Calculated properties

formula & symmetry & case & theory & remark & result & experiment \\
\hline
CoMnP$_2$(010) slab & Pmn2$_1$, no. 31 & 15.3-Å-thick slab & PET-OMat-S (machine-learned potential) & - & surface formation energy 2.23 J m-2 & - \\
CaCu$_2$Zn$_3$ & Cmmm, no. 65 & - & DFT-LDA & - & V/N 15.0 A^3/atom & - \\
ordered In$_{0.5}$Al$_{0.5}$N(11$\bar{2}$0) slab & R3m, no. 160 & 9.9-Å-thick slab & DFT-LDA & doubtful: it includes the strain energy of another functional's geometry & surface formation energy 1.76 J m-2 & - \\
Mo$_2$N$_3$Ta & R32, no. 155 & - & rSCAN & - & heat of formation -0.77 eV per atom & - \\
α-CsF$_2$H & - & neutral vacant H site, 32-atom supercell & GGA-PBEsol & - & total spin magnetic moment of the cell 1 Bohr magnetons; maximum spin magnetic moment on a single atom 0.470 Bohr magnetons & - \\
Hf$_3$S$_5$Se$_3$Zr & Pm, no. 6 & - & HSE06@PBE & - & calculated smallest direct gap 1.709 eV & - \\
La2Co3 & Cmce & - & GGA-PBEsol & - & lattice constant a 4.710 Å; cell parameter along the b axis 10.12 Å; length of lattice vector c 7.586 Å; D$_{calc}$ 8.348 g cm⁻³; average nearest-neighbour interatomic distance 2.578 Å; shortest interatomic distance d$_{min}$ 2.355 Å & a = 4.853, b = 10.35, c = 7.801 Å (on the paper's own axes) \\
CoFe & - & film, in (010) orientation,, approximately 10 Å thick, {110} in cubic notation, with manganese replacing the outermost iron & GGA-PBE & - & N(E) within ~0.2 eV of E$_F$ 0.922 states/eV per atom; spin polarisation of the electronic states near the Fermi level -48.44 %; maximum spin magnetic moment on a single atom 3.263 Bohr magnetons & - \\
CoNiPd$_2$(110) slab & Pmmm, no. 47 & 8.5-Å-thick slab & DFT-LDA & doubtful: it includes the strain energy of another functional's geometry & surface formation energy 2.10 J m-2 & - \\
Al$_4$CuRu & R$\bar{3}$m, no. 166 & - & MACE-MPA-0 (machine-learned potential) & - & V/N 16.7 A^3/atom & - \\
ordered Hf$_{0.5}$Zr$_{0.5}$O$_2$ & Pmn2$_1$, no. 31 & - & HSE06@PBE & - & calculated widest band gap in the vicinity of the Fermi level 5.716 eV; calculated gap between the highest occupied and lowest unoccupied levels 5.716 eV & - \\
CdO(110) slab & F$\bar{4}$3m, no. 216 & 7.2-Å-thick slab & PBE+D3 & - & ionization energy 5.71 eV & - \\
BrMnP & Pca2$_1$, no. 29 & - & PET-OMat-S (machine-learned potential) & not the ground state & softest optical mode frequency at q = 0 (negative if unstable) 84.50 cm⁻¹ & - \\
Al$_3$BN$_4$ & Cm, no. 8 & - & PET-OMAD-S (machine-learned potential) & - & heat of formation -1.25 eV per atom & - \\
Al$_2$O$_6$ScY & Imm2, no. 44 & - & r2SCAN meta-GGA & - & heat of formation -3.60 eV per atom & - \\
MgSiN2 & R3m & - & PBE+D3(BJ) & - & V/N 10.8 A^3/atom & - \\
CoMn(110) slab & Pm$\bar{3}$m, no. 221 & 4.0-Å-thick slab & GGA-PBEsol & - & N(E) within ~0.2 eV of E$_F$ 1.608 states/eV per atom; spin polarisation of the electronic states near the Fermi level 39.81 %; maximum spin magnetic moment on a single atom 2.807 Bohr magnetons & - \\
ordered MgBr$_{0.5}$Cl$_{1.5}$ & C2/m, no. 12 & two-dimensional crystal, 1 ML & HSE06 hybrid DFT & - & conduction band minimum below the vacuum level 1.86 eV & - \\
CdTeMoO$_6$ & P$\bar{4}$2$_1$m, no. 113 & 2D sheet, 2 layers thick & r²SCAN+D3(BJ) & - & calculated E$_{gap}$ 3.42 eV & bulk CdTeMoO6 (tetragonal, P-421m): band gap 3.59 eV \\
ordered AlP$_{0.2}$As$_{0.8}$ & Cm, no. 8 & neutral vacant Al site (site 4 of 5), 30-atom supercell & GGA-PBE & - & maximum spin magnetic moment on a single atom 0.116 Bohr magnetons & - \\
CrCuS$_2$(11$\bar{2}$0) slab & R3m, no. 160 & 7.0-Å-thick slab & HSE06 hybrid DFT & - & ionization energy 5.75 eV & - \\
O$_{14}$P$_4$TiV & P1, no. 1 & - & GGA-PBE & - & lattice constant a 4.890 Å; cell parameter along the b axis 6.956 Å; length of lattice vector c 8.130 Å & - \\
Nb & - & - & GGA-PBEsol & - & lattice constant a 3.266 Å; D$_{calc}$ 8.853 g cm⁻³; average nearest-neighbour interatomic distance 2.829 Å; shortest interatomic distance d$_{min}$ 2.829 Å & a = 3.3 Å (bcc, 273 K), density 8.57 g/cm³ (cubic, 298 K) \\
ScYSi2O7 & C2 & - & MS2 & doubtful & hole effective mass (harmonic mean over directions) 2.365 m_0 & - \\
Mg3Au & - & (0001) film, about 8 Å thick, with In for the outermost Mg & GGA-PBEsol & - & vacuum work function 3.89 eV & - \\
GeMgO$_4$Sn$_2$ & Pm, no. 6 & two-dimensional crystal, 1 ML & DFT-LDA & - & hole effective mass (harmonic mean over directions) 3.889 m_0 & - \\
AlGa$_2$InO$_6$ & R3, no. 146 & - & GGA-PBE & - & conduction-band effective mass 0.23 m_0 & - \\
PdPtTe$_2$ & P$\bar{3}$m1, no. 164 & - & GGA-PBE & - & N(E) within ~0.2 eV of E$_F$ 0.511 states/eV per atom & - \\
Ta4WTiC6 & C2/m & (010) surface, 14.1 Å film & r²SCAN+rVV10 & - & N(E) within ~0.2 eV of E$_F$ 0.354 states/eV per atom & - \\
AlInSn$_2$Sr$_2$ & P6$_3$mc, no. 186 & - & LAK & doubtful: it includes the strain energy of another functional's geometry & mixing energy relative to SrInSn and SrAlSn in the P63/mmc structure 13.12 meV/atom & - \\
antifluorite Li$_2$O & - & neutral O interstitial, 48-atom supercell & PBE0 & - & calculated widest band gap in the vicinity of the Fermi level 6.751 eV; calculated gap between the highest occupied and lowest unoccupied levels 6.751 eV & undoped Li2O (Fm-3m): band gap 8.0 eV (single crystal) \\
cubic Si$_2$Sr(001) slab & - & 8.1-Å-thick slab & revTPSS & doubtful: it includes the strain energy of another functional's geometry & surface formation energy 0.91 J m-2 & - \\